Calculated properties

crystal, symmetry, case, functional, result, experimental value
Ge9Si5, R3m, -, MACE-MPA-0 (machine-learned potential), bulk modulus B 76 GPa, -
PbSnSSe, R3m, -1.6% biaxial strain in the (0001) plane, DFT (LDA), atomic volume 25 Å³/atom, -
AuCu3-type ScIn3, Pm-3m, -, PET-OMat-S (machine-learned potential), min. optical phonon freq. at Γ (imag. as negative) 83.23 cm^-1, -
Fe3NiAs4, Pm, on the lattice of Fe3NiP4, rSCAN, average DOS within approximately ±0.2 eV of the Fermi level 0.294 states/eV per atom, -
Ta2WCN2, P-6m2, -, PET-OMat-S (machine-learned potential), min. optical phonon freq. at Γ (imag. as negative) 106.7 cm^-1, -
hexagonal diamond elemental silicon, -, "+1% uniaxial strain along [1-100], other dimensions held", SCC-DFTB (tight binding), min. optical phonon freq. at Γ (imag. as negative) 125.8 cm^-1, -
ordered Ga0.75Al0.25As, P3m1, -, DFT (PBEsol), harmonic mean of the directional hole effective masses 0.125 m₀, -
cubic potassium hexabromotellurate(IV), Fm-3m, -, PET-MAD-S 1.6 (machine-learned potential), atomic volume 34 Å³/atom, volume = 34.47 Å³/atom (diffraction)